DFT results

Compound, Space group, Case, Functional, Remark, Highest phonon wavenumber at q = 0 (without LO–TO splitting) [cm^-1], measured
V2MoN3, R32, on the lattice of Ta2MoN3, r2SCAN meta-GGA, without LO-TO splitting, 492, -
orthorhombic KCa2TaO5, "Immm, orthorhombic", -, r2SCAN meta-GGA, without LO-TO splitting, 745, -
tetragonal Nb3VMo4, "P4/mmm, tetragonal", -, HSE06 hybrid DFT, without LO-TO splitting, 321, -
rhombohedral NaNO3, "R32, rhombohedral", -, GGA-PBEsol, without LO-TO splitting, 1361, "NaNO3 (R-3c): highest zone-centre phonon = 1384 cm⁻¹ (powder, film, micro-Raman)"